Simulation summary

α-quartz germania in P3$_2$21, no. 154; DFT-PBEsol; total (electronic + ionic) dielectric constant 6.4; vs experiment: GeO2 (P42/mnm): static permittivity = 14.5 (single crystal, in the basal plane, infrared reflectance)
t-zirconium dioxide; DFT (LDA); total (electronic + ionic) dielectric constant 39.0; vs experiment: static permittivity = 26 (tetragonal, ceramic, 298 K, at 100 kHz)